Computed values

Compound; Symmetry; Case; Functional; Remark; Result; expt.
B33 ZrNi; Cmcm; (010) surface; r²SCAN; -; adsorption energy of whole NH3 in r2SCAN -1.03 eV; -
potassium metastannate (K2SnO3); Pnma; -; HSE; -; calculated band gap 4.0 eV; -
CaCuZn3; Cmcm; (110) surface; r2SCAN+rVV10; -; surface energy 1.0 J/m²; -
KIn2Bi3; P-421m; (112) surface; r2SCAN+rVV10; -; surface energy 0.4 J/m²; -
KPd3Hg2; P6/mmm; -; r²SCAN; -; magnetic moment 0.0 μB per atom; -
ZrPtSi; Pnma; -; GGA-PBEsol; -; "shear modulus 110 GPa; Young's modulus 279 GPa"; -
K2NaGaAs2; Ibam; -; r2SCAN+rVV10; -; calculated least direct gap 1.45 eV; -
Y2AgS; Cmcm; neutral yttrium vacancy; r2SCAN+rVV10; -; change of the net moment by a vacancy 0.00 μB; -
Ca4MgAl2Si3O14; P1; -; r²SCAN; -; "density 3.00 g/cm³; energy above competing phases 35 meV/atom; cohesive energy 6.22 eV/atom"; Ca4MgAl2Si3O14 (melilite, P-421m): density = 2.95 g/cm³
AgIn24As7Se48; P1; -; r2SCAN+rVV10; -; "density 5.47 g/cm³; energy above competing phases 49 meV/atom; cohesive energy 3.21 eV/atom; states at Fermi level 0.00 per eV per atom"; -
Ba2HfS4; I4/mmm; gap: G0W0, wavelength: 589, thickness: 500; r2SCAN with independent particles and G0W0's gap, where absorption reaches 1 per μm; by direct transitions alone, 0.32 eV above the indirect gap; photon energy at which absorption reaches 1 per μm 2.39 eV; -
ZnGaGeAs3; Cm; -; HSE; -; calculated band gap 0.7 eV; -
Cu2ZnSnTe2Se2; C2; -; HSE06 with spin-orbit coupling; -; calculated band gap 0.5 eV; -
langasite-type strontium tantalum gallium silicate; -; -; PBEsol ΔSCF, scaled to measurement; -; estimated energy of Ce³⁺'s lowest 4f-5d absorption 3.71 eV; -
Sc2ZrO; Cmmm; -; r²SCAN; -; magnetic moment 0.0 μB per atom; -
CdIn2SiAs4; I-42m; (102) surface; r2SCAN+rVV10; -; ionization energy 5.2 eV; -